DFT results

Calculations on the (001) surface of FrSnTe3 in P-1 (7.1 Å film) with HSE06 hybrid DFT yield a computed band-gap energy of 0.72 eV.
Calculations on Hf2Mo3Si4 in P21/c with r2SCAN meta-GGA yield an atomic volume of 15.4 Å³/atom.
Calculations on Nb8AsP7 in Amm2 with r²SCAN+SOC yield an electronic DOS in a window of about ±0.4 eV centered on the Fermi energy of 0.241 states/eV per atom.
Calculations on Zr4PtCu in P4/mmm with MACE-MPA-0 (machine-learned potential) yield a lowest zone-center optical phonon frequency (negative if imaginary) of 80.32 1/cm.
Calculations on Sc3ZrO in Cm with HSE06 hybrid DFT yield an electronic DOS in a window of about ±0.4 eV centered on the Fermi energy of 0.744 states/eV per atom.
With r²SCAN-L, we obtain for an Al_Ge center in LaRh6Ge3As in P-6m2 (1 in 9) an electronic DOS in a window of about ±0.4 eV centered on the Fermi energy of 0.406 states/eV per atom.
Calculations on Ti2Pt6CuAg3 in Cm with HSE06 hybrid DFT yield a ΔHf of -0.51 eV per atom.
With MS1, we obtain for a neutral La vacancy in La2GaAl7 in P-4m2 (30-atom cell) an electronic DOS in a window of about ±0.4 eV centered on the Fermi energy of 0.386 states/eV per atom.
Calculations on the Au3O4(010) surface in P2_1/c (13.6 Å film) with r²SCAN-L yield an electron work function of 6.46 eV.
Calculations on the NiBiO4(110) surface in I4_1md (9.5 Å film) with HISS yield a max. atomic spin moment ms of 1.045 μ_B.
Calculations on a H_i× center in Ba4Ca3Mg in P4/mmm (32-atom cell) with HSE06 hybrid DFT yield an electronic DOS in a window of about ±0.4 eV centered on the Fermi energy of 1.087 states/eV per atom.
Calculations on Co6ZnCd2Si3 in Cmmm with r2SCAN meta-GGA yield a ΔHf of -0.13 eV per atom.
Calculations on the GaAl2P2Sb(010) surface in Cm (6.0 Å film) with HSE12s+SOC yield a computed minimum direct energy gap of 0.924 eV.
With HSE06 hybrid DFT, we obtain for SrAg3Ga in I4mm (remark: doubtful: it includes the strain energy of another functional's geometry) a ΔHf of -0.21 eV per atom.
Calculations on the KScSe2(11-20) surface in R-3m (9.9 Å film) with HISS yield a computed band-gap energy of 2.75 eV.
With DFT-LDA, we obtain for the Rb2HgO2(110) surface in I4/mmm (8.7 Å film) an IP of 4.22 eV.
With GGA-PBEsol, we obtain for the MnP-type ZrTe(110) surface (6.7 Å film) (remark: doubtful: the cells may differ in a second way, such as a distortion that only some of them made, so their differences needn't come from the stated change) a γ_surf of 1.18 J m⁻².
In experiments on SrO (Fm-3m), the band gap is 5.7 eV. Calculations on rock-salt SrO with r²SCAN+SOC yield a computed maximum bandgap in the neighbourhood of the Fermi energy of 3.719 eV and a computed E_gap (HOMO-LUMO) of 3.719 eV.
Calculations on AuAl8 in I4/mmm with SevenNet-l3i5 (machine-learned potential) yield a Hill shear modulus of 6.52 GPa, an aggregate Young's modulus Y (VRH) of 19.03 GPa, an elastic stiffness constant C11 of 87.53 GPa, an elastic stiffness constant C12 of 82.00 GPa, an elastic stiffness constant C13 of 64.45 GPa and an elastic stiffness constant C33 of 106.1 GPa.
Calculations on a Pt_Ni center in Sc2Ni2O7 in Fd-3m (1 in 8) with r²SCAN+rVV10 yield a substitution energy of 0.90 eV.
With r²SCAN+rVV10, we obtain for a freestanding sheet of Hf3Te2 in I4/mmm (2 layers) an electronic DOS in a window of about ±0.2 eV centered on the Fermi energy of 0.392 states/eV per atom.
With GAM, we obtain for BaPtSi3 in I4mm (remark: doubtful: it includes the strain energy of another functional's geometry) a ΔHf of -0.38 eV per atom.
Calculations on a Cs_K center (next to 3 As, 6 K and 1 P) in K4ZnAsP in R3m (1 in 16) with r2SCAN meta-GGA yield a substitution energy of 0.18 eV.
Calculations on Zr3Ni4Ge4 in Immm with SG4 yield an electronic DOS in a window of about ±0.4 eV centered on the Fermi energy of 0.441 states/eV per atom.